{"formula": "bixbyite In2O3", "xc": "HSEsol", "G (polycrystalline average) [GPa]": 69.1, "aggregate Young's modulus [GPa]": 184, "polycrystalline Poisson's ratio ν": 0.333, "c11 [GPa]": 273, "c12 [GPa]": 138, "c13 [GPa]": 138, "experiment": "In2O3 (phase not stated): Young's modulus 160.03 GPa (film, 298 K, crystallised by plasma bombardment at -800 V bias, on glass, 30 nm indentation depth, nanoindentation)"}
{"formula": "CrGe2LiO6", "sg": "P21/c", "xc": "DFT-LDA", "Cr spin moment [Bohr magnetons]": 2.21, "experiment": "ordered moment 2.33 μB (monoclinic pyroxene, low-temperature, powder, for Cr, neutron diffraction)"}